Simulation summary

BiSbSe2 (P3m1) was studied in PBE+D3(BJ), where its E_form equals -0.30 eV per atom.
Within r²SCAN, a freestanding sheet of TaTe2 (in-plane strain: +4.5%, biaxial) is found to have a lowest optical-branch frequency at the BZ center (negative for an imaginary mode) of 89.80 1/cm.
K3TaO8 (I-42m) was studied in SCAN, where its orientationally averaged effective hole mass (harmonic average) equals 3.909 m0.
ZrTaSe2Te2 (#10) was studied in SevenNet-l3i5 (machine-learned potential) (remark: doubtful: it relaxed to a cell whose proportions differ from the given one's by over 8%; without LO-TO splitting), where its maximum zone-center phonon frequency (no LO-TO splitting) equals 214 1/cm.
RbZn2BO3F2 (#155) was studied in mBJ, where its effective mass of electrons equals 0.71 m0.
Within LDA, BaCaHfTiO6 (I-4) (at 5 GPa) is found to have a calculated smallest direct gap of 2.838 eV.
Within GGA-PBE, calcite-type GaBO3 (-3% (0001) biaxial strain) is found to have an average volume per atom of 8.6 A^3/atom. Measurements on unstrained GaBO3 (R-3c) find a volume of 8.53 Å³/atom (100 K, diffraction).
Li4InVO6 (#8) (-0.5% (001) biaxial strain) was studied in GGA-PBE, where its calculated electronic band gap equals 2.48 eV.
Within GGA-PBEsol, SrPbO2 (#28) (lattice fixed to that of BaPbO2) is found to have a mean nearest-neighbour distance of 2.345 Å and an average Sr-site bond length (6 nearest neighbors) of 2.711 Å.
Within PBE+U, Lu2Cr2O7 (#141) is found to have a unit cell dimension a of 7.007 Å and a c-axis lattice parameter of 9.930 Å.
Au4Co2Pd3Sb3 (P3m1) was studied in r²SCAN, where its electronic density of states near the Fermi level (within about 0.4 eV) equals 0.660 states/eV per atom, its spin polarisation in the vicinity of the Fermi level equals -40.87 % and its largest single-site spin moment (m_max) equals 2.268 Bohr magnetons.
Within r²SCAN, δ′-NbN (P63/mmc) is found to have an average volume per atom of 10.7 A^3/atom. Experiment gives NbN (P63/mmc) a volume of 10.55 Å³/atom (diffraction).
Within GGA-PBEsol, Cr2OSeI2 (#25) (lattice fixed to that of Cr2OSI2) is found to have a magnetic moment of 1.00 μB per atom.
Ge3Si5 (Cm) (+0.75% uniaxial strain along [100]) was studied in PBE0@PBE, where its calculated electronic band gap equals 1.56 eV.
Within GFN1-xTB (tight binding), 6H-SiC (#186) (+3.6% shear, axes [11-20] and [0001]) is found to have an orientationally averaged effective hole mass (harmonic average) of 0.951 m0, an energy difference ΔE with respect to the unstrained lattice of 5.311 meV per atom and a σ_shear of 4.185 GPa. Experimentally, unstrained SiC (6H, P63mc) has a hole mass of 1 m_e (single overall value).
Within rigid-ion Morse (force field), delafossite ScCuO2 (#166) (+1.2% [0001] uniaxial strain) is found to have an average volume per atom of 12.8 A^3/atom. Measurements on unstrained ScCuO2 (R-3m) find a volume of 12.75 Å³/atom (diffraction).
Within GGA-PBE, Na2CuF4 (#14) (+2% [010] uniaxial strain) (remark: doubtful) is found to have an effective mass of electrons of 5.17 m0.
TaNbAsP (#25) (+0.75% (001) biaxial strain) was studied in r²SCAN (remark: doubtful), where its electronic density of states near the Fermi level (within about 0.2 eV) equals 0.086 states/eV per atom.
Rh2FeSn (#225) was studied in GGA-PBEsol, where its average volume per atom equals 14.7 A^3/atom.
Within LDA, a sheet of SnMgO2 (+2% biaxial strain in its plane) (remark: doubtful: it relaxed to a cell whose proportions differ from the given one's by over 8%) is found to have an ionisation energy of 5.03 eV.
Within LDA, Pb4GeSn3 (#3) is found to have an E_form of 0.15 eV per atom.
Ga7AlP2As6 (R3) (+2.4% biaxial strain in the (0001) plane) was studied in GFN1-xTB (tight binding), where its average volume per atom equals 22.1 A^3/atom.
Si2GeSn (#156) (-1.5% (0001) biaxial strain) was studied in HSE, where its calculated electronic band gap equals 0.31 eV.
FePdAs2Se2 (#4) (pressurized to 2.5 GPa) was studied in GGA-PBEsol (remark: doubtful), where its orientationally averaged effective hole mass (harmonic average) equals 0.860 m0.
Within r²SCAN, Hf3NbO8 (#221) (+3% (001) biaxial strain) (remark: doubtful: the average over energy may be far from the value at the Fermi level itself, and can even change the other way) is found to have an electronic density of states near the Fermi level (within about 0.4 eV) of 0.334 states/eV per atom.
Cd4SSeTe2 (P3m1) was studied in PET-OMat-S (machine-learned potential), where its compression modulus equals 40 GPa.
Within GFN1-xTB (tight binding), CuAu-ordered Ga2PAs (-3% (001) biaxial strain) is found to have a lowest optical-branch frequency at the BZ center (negative for an imaginary mode) of 69.28 1/cm.
Mg2La (#63) was studied in r²SCAN, where its E_form equals -0.04 eV per atom.
BaFI (#216) (pressurized to 4 GPa) was studied in GGA-PBE (remark: without LO-TO splitting), where its maximum zone-center phonon frequency (no LO-TO splitting) equals 144 1/cm.
Within PET-OMat-S (machine-learned potential), CuMg (#221) is found to have an E_form of -0.09 eV per atom.
Within CHGNet 0.3.0 (machine-learned potential), AgCrSe2 (#160) (+0.5% (0001) biaxial strain) is found to have a lowest optical-branch frequency at the BZ center (negative for an imaginary mode) of -35.88 1/cm.
Within GGA-PBE, CdMg2Sn (#216) is found to have an average volume per atom of 24.6 A^3/atom.